We ran DFT-r2SCAN on ordered Hf0.75Zr0.25O2 in P-42m, #111 (-0.75% equibiaxial strain in (001)) and found that its out-of-plane strain normal to (001) is 0.341 %.

We ran DFT-PBE on HfMn in Pm-3m and found that its elastic-constant Debye temperature T_D is 306.1 K.

We ran DFT-PBEsol on Nb3BaO6 in R3m, #160 and found that its cell parameter a is 12.15 Å, its unit-cell edge length c is 2.854 Å, its mass per unit volume is 6.995 g cm⁻³, its average distance from each atom to its closest neighbor is 2.118 Å, its minimum first-shell distance around Nb is 2.062 Å and its longest Nb bond length in the first coordination shell is 2.186 Å. When it is measured, a = 11.433, c = 3.495 Å (diffraction).

We ran DFT-PBE on NbZrC in P2/m, #10 (in the unit cell of TaNbC) and found that its near-Fermi-level density of states (DOS, window half-width ≈ 0.2 eV) is 0.688 states/eV per atom.

When RuNi in R-3m (+0.8% biaxial strain in the (0001) plane) is calculated with DFT (LDA), the atomic volume is 11.9 Å3/atom.

We ran SevenNet-l3i5 (machine-learned potential) on Ru2LaKO6 in P4/mmm, #123 and found that its E_form is -1.68 eV per atom.

When InLa3B in Pm-3m, #221 is calculated with DFT-PBE, the atomic volume is 30.4 Å3/atom.

We ran DFT-HSE06 on AgLiCl2 in P4/mmm, #123 and found that its calculated VBM–CBM gap is 2.86 eV.

When SnHf2O6 in P-3m1, #164 is calculated with DFT-r2SCAN, the calculated VBM–CBM gap is 3.25 eV.

When quartz (SiO2) in P3221, #154 is calculated with DFT-PBEsol, the atomic volume is 12.9 Å3/atom. Experiment gives it a volume of 12.58 Å³/atom (diffraction).

When a nanosheet of BiBr3 is calculated with DFT-HSE06, the calculated lowest direct band-gap energy E_dir is 3.914 eV.

When GaAl4As4Bi in R3m, #160 is calculated with revPBE+D3(BJ), the calculated VBM–CBM gap is 0.00 eV.